We ran HSE06@PBE on Li2ZrWO6 [R3] (-3% equibiaxial strain in (0001)) and found that its calculated band gap Eg is 5.0 eV.

We ran DFT (LDA) on TiSi3C4 [P3m1] (-3% [11-20] uniaxial strain) and found that its strain averaged over the two transverse directions is 0.602 %.

We ran DFT (LDA) on AlB2N3 [C2/m] (at 1.5 GPa) and found that its calculated minimum direct band gap is 3.007 eV.

We ran DFT-PBE on BaSrHfNbO6 [F-43m] and found that its unit cell dimension a is 8.256 Å, its mass density is 6.991 g/cc and its mean nearest-neighbour (NN) spacing is 2.220 Å.

We ran AM05 on MnBi [P63/mmc] (-0.75% biaxial strain in the (11-20) plane) and found that its electronic DOS in a window of about ±0.2 eV centered on the Fermi energy is 0.533 states/eV per atom, its average band velocity magnitude at EF is 5.175 10⁵ m/s, its spin polarisation near the Fermi level is 0.21 %, its maximum atom-resolved spin moment is 3.364 Bohr magnetons, its E(ε) − E(0) is 0.862 meV per atom and its average in-plane normal stress (+ tensile, − compressive) is -0.819 GPa. In the lab, MnBi (P63/mmc) shows an ordered moment of 3.9 μB (for Mn, at 5 K, by neutron diffraction, on a single crystal).

We ran DFT-PBEsol on Sr3HfPb2O9 [Cmmm] (on the lattice of Sr3HfTi2O9) and found that its calculated band gap Eg is 1.8 eV.

We ran r²SCAN+D3(BJ) on ordered Mg0.5Zn0.5O [P-6m2] and found that its electron band mass is 0.28 mₑ.

When MoAg [Cmmm] (+1.5% shear strain between [010] and [100]) is calculated with DFT-PBE, the electronic DOS in a window of about ±0.2 eV centered on the Fermi energy is 0.673 states/eV per atom and the average band velocity magnitude at EF is 5.645 10⁵ m/s.

When NiLiSe2S2 [P2/m] is calculated with DFT-PBEsol, the electronic DOS in a window of about ±0.2 eV centered on the Fermi energy is 0.552 states/eV per atom.

When ordered W0.5Mo0.5Te2 [P-6m2] is calculated with GLLB-SC, the directional harmonic mean hole mass ⟨1/mh*⟩⁻¹ is 0.517 mₑ.

We ran DFT-PBE on Y2GeO5 [C2/c] (-1.6% biaxial strain in the (001) plane) and found that its unit cell dimension a is 14.70 Å, its b is 6.809 Å, its lattice parameter c is 10.79 Å, its mass density is 4.744 g/cc, its mean nearest-neighbour (NN) spacing is 1.927 Å and its shortest bond length from Ge to its first coordination sphere is 1.756 Å. In experiments on Y2GeO5 (C2/c), b = 6.829 Å (300 K, powder XRD, on the paper's own axes). In experiments on unstrained Y2GeO5 (phase not stated), the density is 4.83 g/cm³.

When CrAl3 [Pm-3m] (constrained to the CrIr3 lattice) is calculated with MACE-MPA-0 (machine-learned potential), the lowest zone-center optical phonon frequency (negative if imaginary) is 191.1 cm^-1.

When Sc3In2AlN6 [C2/m] (+3% equibiaxial strain in (001)) is calculated with DFT (LDA), the directional harmonic mean hole mass ⟨1/mh*⟩⁻¹ is 0.594 mₑ.

When bcc cobalt is calculated with revPBE (remark: doubtful: the cell is unstable against strain in DFT), the elastic stiffness c11 is 181.6 GPa, the elastic stiffness c12 is 193.2 GPa and the elastic stiffness c44 is 128.2 GPa.

When niobium oxide diiodide [C2] (-1% [001] uniaxial strain) is calculated with MACE-MPA-0+D3(BJ) (machine-learned potential), the lowest zone-center optical phonon frequency (negative if imaginary) is 46.48 cm^-1.

We ran DFT-PBEsol on ZrTaC2 [R-3m] and found that its mass density is 10.45 g/cc and its mean nearest-neighbour (NN) spacing is 2.254 Å.

We ran DFT (LDA) on MgPbSSe [R3m] (-2.4% equibiaxial strain in (11-20)) and found that its directional harmonic mean hole mass ⟨1/mh*⟩⁻¹ is 0.248 mₑ, its E(ε) − E(0) is 10.12 meV per atom and its average in-plane normal stress (+ tensile, − compressive) is -3.080 GPa.

When MgZn4CuO6 [P3m1] (constrained to the MgZn4CdO6 lattice) is calculated with DFT-r2SCAN, the net spin moment is 0.1 μ_B/atom.

When GeSi5 [I-4m2] is calculated with GFN1-xTB (tight binding) (remark: without LO-TO splitting), the maximum zone-center phonon frequency (no LO-TO splitting) is 440 cm^-1.

When NiTa2 [Fm-3m] is calculated with DFT-PBEsol, the electronic DOS in a window of about ±0.2 eV centered on the Fermi energy is 1.214 states/eV per atom.

When ordered Mg0.5Zn0.5GeO3 [R3] (-2.4% [11-20] uniaxial strain) is calculated with mBJ, the electron band mass is 0.38 mₑ.

When barium titanate [Pm] (+0.5% equibiaxial strain in (001)) is calculated with GW (G₀W₀@PBE), the calculated minimum direct band gap is 3.637 eV. In the lab, unstrained BaTiO3 (P4mm) shows a smallest direct gap of 3.05 eV (298 K, optical absorption).

When ordered GaTe0.25Se0.75 [P3m1] (+1.6% equibiaxial strain in (0001)) is calculated with PBE+D3(BJ), the lattice strain Δd/d0 of the (0001) planes is -1.081 %.

We ran PET-MAD-S 1.6 (machine-learned potential) on ordered Ga0.75Al0.25As0.75Sb0.25 [Pmm2] and found that its lowest zone-center optical phonon frequency (negative if imaginary) is 61.71 cm^-1.

We ran DFT-PBEsol on ordered GaAs0.8Sb0.2 [Cm] (+4.5% [010] uniaxial strain) and found that its unit cell dimension a is 13.48 Å, its b is 4.276 Å, its lattice parameter c is 9.922 Å, its mass density is 5.198 g/cc, its mean nearest-neighbour (NN) spacing is 2.483 Å and its shortest bond length from Sb to its first coordination sphere is 2.625 Å.

We ran DFT-PBE on Zr2TaCo2Si3 [Cmc21] ((001) plane strained biaxially by +1.6%, remaining dimensions unchanged) and found that its electronic DOS in a window of about ±0.4 eV centered on the Fermi energy is 0.659 states/eV per atom.

When PbB2GeO6 [R-3] (-1.5% biaxial strain in the (0001) plane) is calculated with DFT-PBE, the volume is 11 Å³/atom.

When GeSiO4 [Cmmm] (-3% biaxial strain in the (001) plane) is calculated with GLLB-SC, the calculated minimum direct band gap is 5.895 eV.

We ran DFT (LDA) on NbWS2Se2 [P-6m2] and found that its electronic DOS in a window of about ±0.2 eV centered on the Fermi energy is 0.488 states/eV per atom.

When ordered MoTiS3.5Se0.5 [P3m1] is calculated with PBE+D3(BJ) (remark: doubtful), the lattice parameter c is 23.95 Å.

We ran HSEsol on a two-dimensional structure of ZrSnS4 and found that its E_vac − E_VBM is 7.3 eV.

We ran DFT (LDA) on GeSi3O8 [C2] (+2.4% biaxial strain in the (001) plane) and found that its calculated band gap Eg is 4.7 eV.